Calculated properties

1. TiHf2SiC4 (space group #156): SevenNet-l3i5 (machine-learned potential) incompressibility 151 GPa
2. La2Zr2O7 (space group C2/m): r²SCAN incompressibility 99 GPa [measured: La2Zr2O7 (Fd-3m): bulk modulus 168 GPa (powder, synchrotron XRD in a diamond anvil cell)]